Simulation summary

HISS gives intermetallic MoPt$_7$ (P$\bar{6}$m2, #187) an atomic volume of 15.0 Å³ per atom. HSE06 hybrid DFT gives Li3SbO4 (I4/mmm) an atomic volume of 9.2 Å³ per atom. In experiments on Li3SbO4 (P2/c), the volume is 9.49 Å³/atom (293 K, diffraction). DFT-LDA gives C$_{38}$H$_{40}$Cl$_6$N$_6$O$_2$S$_2$ (P$\bar{1}$, #2) (at a pressure of 2 GPa) an atomic volume of 8.9 Å³ per atom. When C38H40Cl6N6O2S2 (P-1) at ambient pressure is measured, the volume is 11.05 Å³/atom (173 K, diffraction). GGA-PBEsol predicts that intermetallic Cd$_2$AuZn$_3$ (R$\bar{3}$m, #166) (+2% isotropic strain within the (0001) plane) has an atomic volume of 17.2 Å³ per atom. rev-vdW-DF2 predicts that Mo4Te7Se (Cm) (-3.6% biaxial strain in the (100) plane) has an atomic volume of 23.5 Å³ per atom. r2SCAN meta-GGA gives intermetallic Y$_3$Rh$_2$PdIn$_3$ (P$\bar{6}$2m, #189) an atomic volume of 21.3 Å³ per atom. vdW-DF2 gives scandium sesquisulfide (R$\bar{3}$m, #166) an atomic volume of 23.5 Å³ per atom. DFT-LDA predicts that TiAg (Pm-3m) has an atomic volume of 16.4 Å³ per atom. Experimentally, TiAg (P4/mmm) has a volume of 17.17 Å³/atom (diffraction).